Calculated properties

Crystal, Symmetry, System, Functional, Remark, Result, lab value
tetragonal PtNiCo2, P4mm, -, PET-OMat-S (machine-learned potential), without LO-TO splitting, highest zone-center phonon 246 cm-1, -
ZrSnTe4, -, "sheet, uniaxial ε = +0.8% along the shortest lattice translation", PET-OMAD-S (machine-learned potential), -, "energy relative to the unstrained cell 0.324 meV/atom; uniaxial stress, positive in tension 0.254 N/m", -
tetragonal NaBiSn2O6, P4mm, -, DFT (r2SCAN), -, volume 13.5 Å³/atom, -
CdHfBr6, R3, -, PET-OMAD-S+D3(BJ) (machine-learned potential), without LO-TO splitting, highest zone-center phonon 202 cm-1, -
trigonal Cd4Zn2SSe5, P3m1, "biaxial ε_∥ = -1%, (0001) plane", HSE06@PBE, -, calculated smallest direct gap 1.470 eV, -
hexagonal TiCoSi, P-62m, +1.5% [0001] uniaxial strain, DFT-PBEsol, -, volume 12.7 Å³/atom, -
monoclinic MgZn7O8, Pm, "biaxial ε_∥ = -1.6%, (010) plane", PET-OMat-S (machine-learned potential), -, "energy relative to the unstrained cell 3.479 meV/atom; mean in-plane stress, positive in tension -2.746 GPa", -
monoclinic Ta5MoC6, C2/m, [010]–[001] shear strain: +1.8%, DFT-PBEsol, -, mean distance to the nearest neighbour 2.198 Å; shortest distance from Mo to its first shell of neighbours 2.197 Å; longest distance from Mo to its first shell of neighbours 2.223 Å, -
trigonal CdZn2SeTe2, P3m1, -, GW (G0W0 from PBEsol), -, calculated smallest direct gap 0.790 eV, -
tetragonal HfCoNiSi2, I-4m2, +0.5% [110] uniaxial strain, DFT-PBEsol, -, lattice constant a 3.697 Å; lattice constant c 9.605 Å; density 8.911 g/cm³; mean distance to the nearest neighbour 2.356 Å; shortest distance from Hf to its first shell of neighbours 2.849 Å; longest distance from Hf to its first shell of neighbours 3.030 Å, -
Hf3N4, I-43d, +2.4% biaxial strain in the (001) plane, SevenNet-l3i5 (machine-learned potential), -, "energy relative to the unstrained cell 5.524 meV/atom; mean in-plane stress, positive in tension 2.574 GPa", -
orthorhombic BaSrZr2O6, Pmm2, -, DFT-PBE, -, lowest optical phonon at the zone centre (negative if imaginary) 38.14 cm⁻¹, -
Pb2RuHfO6, I4/m, -, DFT-PBEsol, -, volume 12.9 Å³/atom, -
InAlP2, P-4m2, -, hybrid DFT (HSE06), -, calculated band gap 2.31 eV, "Al0.5In0.5P (alloy, F-43m): smallest direct gap 2.61 eV (film, 6e+17 carriers per cm³, p-type cladding layer in laser structure, photoreflectance)"
cubic PbTiO3, Pm-3m, -, GLLB-SC, doubtful, electron effective mass 0.87 m_e, -
trigonal Te, P3121, -, PBE+D3, -, lowest optical phonon at the zone centre (negative if imaginary) 79.34 cm⁻¹, -
trigonal NaNiInF6, P321, -, PBE+U, -, volume 13.3 Å³/atom, -
rhombohedral Sc2InAl2N5, R-3m, -, DFT (LDA), -, formation energy -1.54 eV/atom, -
cubic Cs4TiSe4, P-43m, -, DFT (LDA), -, lowest optical phonon at the zone centre (negative if imaginary) 25.04 cm⁻¹, -
rhombohedral In3AlAs4, R3m, "biaxial ε_∥ = -2.4%, (0001) plane", DFT-PBEsol, -, volume 25.9 Å³/atom, -
orthorhombic HfNbTi2Si4, Pmmm, "biaxial ε_∥ = +2%, (001) plane", r2SCAN+rVV10, -, density of states within about 0.2 eV of the Fermi level 0.533 states/eV per atom, -
monoclinic InGaAl2N4, Cm, "biaxial ε_∥ = -1.6%, (001) plane", DFT-PBE, -, calculated band gap 1.81 eV, -
trigonal V2STe2, P3m1, -, MACE-MPA-0 (machine-learned potential), -, shear modulus (Hill average) 15.21 GPa; Young's modulus (Hill average) 41.57 GPa; Poisson's ratio (Hill average) 0.366; longitudinal speed of sound in a polycrystal 3.667 km/s; transverse speed of sound in a polycrystal 1.683 km/s; elastic Debye temperature 195.6 K, -
hexagonal CaGa2, P63/mmc, P = 0.5 GPa, DFT-PBE, -, lattice constant a 4.508 Å; lattice constant c 7.341 Å; density 4.615 g/cm³; mean distance to the nearest neighbour 2.791 Å; shortest distance from Ca to its first shell of neighbours 3.011 Å; longest distance from Ca to its first shell of neighbours 3.671 Å, "CaGa2 (P63/mmc) at ambient pressure: a = 4.471, c = 7.392 Å (Guinier powder XRD)"
orthorhombic SrTiO3, Amm2, -0.8% [100] uniaxial strain, rigid-ion Morse (force field), doubtful, "energy relative to the unstrained cell 0.415 meV/atom; uniaxial stress, positive in tension -1.434 GPa", -
VZrC2, P4/mmm, -, DFT-PBEsol, -, volume 10.8 Å³/atom, -
rutile SnO2, -, "+3% [001] uniaxial strain, lateral dimensions fixed", DFT (LDA), -, "hole mass (harmonic mean over directions) 1.409 m_e; energy relative to the unstrained cell 12.98 meV/atom; uniaxial stress, positive in tension 10.96 GPa", -
tetragonal InSb5Al2N8, I-4m2, -, PET-OMat-S (machine-learned potential), -, formation energy 0.35 eV/atom, -
hexagonal Ge3Si, P-6m2, "+3% [0001] uniaxial strain, lateral dimensions fixed", GFN1-xTB (tight binding), -, lowest optical phonon at the zone centre (negative if imaginary) 46.66 cm⁻¹, -
monoclinic Pb6OS5, C2/m, -, SevenNet-0 (machine-learned potential), without LO-TO splitting, highest zone-center phonon 267 cm-1, -
monoclinic W3GeSi5, Cm, -, DFT-PBEsol, doubtful, density of states within about 0.2 eV of the Fermi level 0.102 states/eV per atom, -
β-NaFeO2-type ZnGeN2, -, -, HSE06@PBE, -, calculated band gap 3.26 eV, band gap 3.2 eV